First-principles data

α-Zr in P63/mmc, +1% uniaxial strain along [11-20] by GGA-PBEsol -> V/N 22.5 Å^3/atom; vs experimental value: unstrained Zr (P63/mmc): volume = 23.28 Å³/atom (diffraction)
WC in Cmcm, no. 63, -3.6% strain along [100], no Poisson relaxation by SevenNet-l3i5 (machine-learned potential) -> strain-induced change in total energy 27.28 meV atom⁻¹, uniaxial stress (+ tensile, − compressive) -24.07 GPa